Task: estimate the PBE0 result for GaInB4As6 (Cm, no. 8) (uniaxial [001] strain of -1%).
Answer: computed minimum direct band gap 1.782 eV

Q: What does HSE06 give for Mg8SeTe7 (Pmm2) (+1.5% uniaxial strain along [010])?
A: The computed minimum direct band gap is 3.007 eV, the directionally averaged hole effective mass (harmonic mean) is 0.468 m₀, the strain energy per atom is 0.869 meV per atom and the uniaxial stress σ (positive in tension) is 0.567 GPa.

Measurements on unstrained CdSnO3 (ilmenite, R-3) find a band gap of 3.07 eV.
Q: What does r2SCAN+D3(BJ)-ATM give for rhombohedral cadmium metastannate (uniaxial [1-100] strain of +1.2%)?
A: The computed minimum direct band gap is 1.884 eV.

Task: estimate the PBEsol result for Zn4SSe2Te (P-4m2, no. 115).
Answer: computed minimum direct band gap 1.068 eV

Q: What does B3LYP give for Zr2I5Br (Amm2, no. 38)?
A: The computed minimum direct band gap is 1.196 eV.

Task: estimate the HSE06 result for Sn2Hg2Ag4SOTe6 (Cm, no. 8).
Answer: computed minimum direct band gap 0.637 eV

In the lab, unstrained InGaO3 (β-Ga2O3 type, C2/m) shows a band gap of 3.3 eV (approximate).
Task: estimate the PBEsol+D3 result for hexagonal InGaO3 (P63/mmc) (+0.75% shear strain between [1-100] and [0001]).
Answer: computed minimum direct band gap 1.715 eV

Task: estimate the HSE06+D3(BJ) result for C5H9NO3S (P1) (at 1.5 GPa).
Answer: computed minimum direct band gap 5.646 eV

Q: What does r2SCAN+D3(BJ)-ATM give for GeH3F2NOS (P-1) (at 0.5 GPa)?
A: The computed minimum direct band gap is 5.885 eV.

Task: estimate the MN15 result for Cu2Ba2STeF2 (P4mm, no. 99).
Answer: computed minimum direct band gap 3.957 eV

Task: estimate the r2SCAN+D3(BJ) result for C14H30Cl2N4O8 (P1, no. 1) (P = 4 GPa) (remark: doubtful: the cell isn't fully relaxed).
Answer: computed minimum direct band gap 5.619 eV

Task: estimate the LDA result for hafnium zirconium sulfide (Hf4ZrS10) (C2/m, no. 12) (shear strain of +3% between the [010] and [001] directions).
Answer: computed minimum direct band gap 0.834 eV

Q: What does r2SCAN+D4 give for phosphoric acid (Cm, no. 8)?
A: The computed minimum direct band gap is 7.024 eV.

Task: estimate the DD-PBE0 result for hexachlorobenzene (P2_1/c, no. 14) (+0.5% equibiaxial strain in (100)).
Answer: computed minimum direct band gap 6.118 eV

Q: What does r²SCAN give for HgCd3S2Te2 (Pm, no. 6)?
A: The computed minimum direct band gap is 0.170 eV.

Task: estimate the HSE12 result for C7H6ClNO4S (P-1) (-1.5% uniaxial strain along [001]) (remark: doubtful: the cell may not be fully relaxed).
Answer: computed minimum direct band gap 3.984 eV

Task: estimate the HSE06 result for Zn3CdHgSeTe4 (Pm) (-3% uniaxial strain along [010]).
Answer: computed minimum direct band gap 0.675 eV

When GaP0.5As0.5 (alloy, F-43m) is measured, the smallest direct gap is 2.04 eV (polycrystal, 1e+17 carriers per cm³, 300 K, electroreflectance).
Q: What does DD-r2SCANH give for Ga2AsP (Pmc2_1, no. 26)?
A: The computed minimum direct band gap is 1.825 eV.

Task: estimate the r2SCAN0 result for potassium hexafluorogallate (I4/m, no. 87) (lattice fixed to that of K3AlF6).
Answer: computed minimum direct band gap 9.898 eV

When LaAlO3 (R-3c) is measured, the band gap is 5.6 eV (single crystal, optical measurement).
Task: estimate the HSE06 result for rhombohedral lanthanum aluminate (R-3c, no. 167).
Answer: computed minimum direct band gap 5.586 eV

Task: estimate the LDA result for BNH2 (P4_32_12, no. 96) (P = 1 GPa).
Answer: computed minimum direct band gap 5.042 eV

Task: estimate the LDA result for KBrI6 (R-3m, no. 166).
Answer: computed minimum direct band gap 1.036 eV

Q: What does revTPSS give for Ge2S3Se (Pm, no. 6) (lattice fixed to that of Hf2S3Se)?
A: The computed minimum direct band gap is 0.485 eV.

Task: estimate the HSE03 result for Nb3VSe10 (Pm) (+2% biaxial strain in the (001) plane, other dimensions held).
Answer: computed minimum direct band gap 0.362 eV